With LDA, we obtain for KLi4NBr2 (space group R-3m, No. 166) an electron effective mass of 0.35 m0.
With HSE06, we obtain for NiAu2Si (space group I-4m2) a mean density of states in a window of roughly ±0.2 eV centred on E_F of 0.369 states/eV per atom and an average Fermi velocity of 6.627 10⁵ m/s.
With PBEsol, we obtain for VNi6Bi (space group P4/mmm, No. 123) (-2% biaxial strain parallel to (001)) a volume of 12 Å³/atom.
Experimentally, unstrained SrSiN2 (P21/c) has a band gap of 4.2 eV (powder, diffuse reflectance). With evGW0@PBEsol, we obtain for SrSiN2 (space group I-42d, No. 122) (at the lattice parameters of SrGeN2) a computed band-gap energy of 4.4 eV.